DFT results

CSi5 (P3m1) was studied in PET-OMat-S (machine-learned potential), where its C44 equals 58.74 GPa, its ν (Hill average) equals 0.244, its hardness (Vickers, empirical estimate) equals 9.232 GPa, its speed of sound (longitudinal, polycrystalline) equals 8.489 km/s, its speed of sound (shear waves, polycrystal) equals 4.942 km/s and its Debye temperature ΘD from the average sound velocity equals 636.7 K. Within LDA, the palladium silicide PdSi (P213) is found to have a volume per atom of 14 Å^3/atom. As measured, PdSi (Pnma) has a volume of 14.65 Å³/atom (diffraction). Within AM05, GeSiCSn (P3m1) (remark: doubtful: it includes the strain energy of another functional's geometry) is found to have a formation energy per atom of 0.4 eV per atom. the hafnium zirconium nitride Hf3Zr2N5 (R-3m) ((0001)-plane biaxial strain: -1.5%) was studied in PBE, where its strain component in the direction normal to (0001) equals 1.310 %. the cadmium zinc sulfide CdZn2S3 (P3m1) (ε_[1-100] = -3.6%, uniaxial) was studied in PET-OMat-S (machine-learned potential), where its strain-induced change in total energy equals 6.205 meV atom⁻¹ and its stress along the uniaxial loading direction (positive for tension) equals -2.459 GPa. MoSSe (P63mc) ((0001)-plane biaxial strain: +2.4%) was studied in LDA, where its calculated band gap Eg equals 0.6 eV. As measured, MoSSe (P3m1) has a band gap of 1.96 eV (film, 1 layer, 13 K, scanning tunnelling spectroscopy). Within PBE, a sheet of CoFePBr (remark: doubtful) is found to have an electron work function of 4.8 eV. Within PBE, WMoZn12 intermetallic (R-3m) ((0001)-plane biaxial strain: -1.5%) (remark: doubtful) is found to have a DOS within ~0.4 eV of EF of 0.367 states/eV per atom and a spin polarisation of the electronic states near the Fermi level of -13.12 %. Within PBEsol, the cobalt copper antimonide Co3Cu3Sb2 (P4mm) is found to have a formation energy per atom of 0.1 eV per atom. Within rigid-ion Morse (force field), Ba4ZrSnO8 (C2/m) is found to have a bulk modulus K of 106 GPa. the titanium zirconium hafnium silicide TiZr2HfSi4 (Pmm2) was studied in PBE, where its calculated band gap Eg equals 0.0 eV. Within LDA, Pb4Zn4S7Se (Cm) is found to have a hole eff. mass (directional harmonic avg.) of 0.582 m0.